formula & space group & system & functional & remark & conduction band minimum below the vacuum level [eV] & experiment \\
\hline
MnBiSbTe$_4$ & R3m & 2D form, layer count 2 & HSE03 & - & 3.9 & - \\
GeBi2Se2Te2 & R3m & sheet, 2 layers & LDA & doubtful & 5.3 & - \\
ZrSSe & - & 2D form & SCAN & doubtful & 5.1 & - \\
NaCl-type SnSe(110) & - & 8.4-Å-thick slab & GGA-PBEsol & - & 4.0 & SnSe (orthorhombic (GeS-type, Pnma)): electron affinity = 4.03 eV ((100) face, photoemission plus optical absorption) \\
Ga$_2$AlAs$_3$(11$\bar{2}$0) & P3m1 & 6.1-Å-thick slab & GGA-PBE & - & 4.8 & - \\
polar orthorhombic ZrO$_2$(100) & - & 5.3-Å-thick slab & r²SCAN & - & 3.4 & ZrO2 (phase not stated): electron affinity = 2.4 eV \\
Hg$_2$ZnTe$_3$(010) & Imm2 & 20.6-Å-thick slab & HSEsol & - & 4.5 & - \\
Ga$_2$SeS & - & neutral V$_{\mathrm{S}}$ center in a sheet, 36 atoms per supercell & HSE & doubtful: the k-mesh, or the interpolation on it, may be too coarse & 4.6 & - \\
GeSn$_2$S$_3$Se$_3$ & Cm & 2D form, layer count 1 & rev-vdW-DF2 & doubtful & 5.5 & - \\
HfZrS$_4$ & C2/m & 2D form, layer count 2 & PBE0@PBE & - & 4.6 & - \\
MgZnO$_2$(11$\bar{2}$0) & R$\bar{3}$m & 6.0-Å-thick slab & HSE06@PBE & - & 3.4 & - \\
In$_3$P$_2$As(11$\bar{2}$0) & P3m1 & 4.2-Å-thick slab & GGA-PBE & - & 3.6 & - \\
CdZnSe2 & Pmc21 & (010) surface, 14.4 Å film & GGA-PBEsol & - & 4.3 & - \\
MgCdSe2 & P3m1 & (11-20) surface, 8.5 Å film & GGA-PBEsol & - & 4.0 & - \\
PbCdS$_2$(11$\bar{2}$0) & R$\bar{3}$m & 4.0-Å-thick slab & HSE06@PBE & - & 2.9 & - \\
MgGeN$_2$(11$\bar{2}$0) & P3m1 & 6.4-Å-thick slab & revPBE+D3(BJ) & - & 3.5 & - \\
CdCl2-type CoCl$_2$ & - & 2D form, layer count 2 & PBEsol0 & - & 3.8 & - \\
Sn2SiGe3 & Cm & (010) surface, 6.4 Å film, hydrogen-capped & GGA-PBEsol & - & 3.6 & - \\
SnBiSbTe4 & R3m & sheet, 1 layer & rev-vdW-DF2 & - & 4.5 & - \\
t-Te(0001) & - & 11.9-Å-thick slab & r2SCAN+rVV10 & - & 5.0 & Te (P3121): electron affinity = 4.6 eV \\
AuCuI$_2$(11$\bar{2}$0) & P3m1 & 6.7-Å-thick slab & GGA-PBE & - & 3.5 & - \\
SnPtS$_2$Se$_2$ & Pm & 2D form, layer count 3 & PBE+D3(BJ) & doubtful & 4.4 & - \\
InP(110) & - & 8.4-Å-thick slab & GGA-PBE & - & 4.0 & electron affinity = 4.38 eV (single crystal, (110) face, photoelectric threshold minus gap) \\
Sn$_4$SO$_3$ & - & 2D form & HSE & doubtful & 3.2 & - \\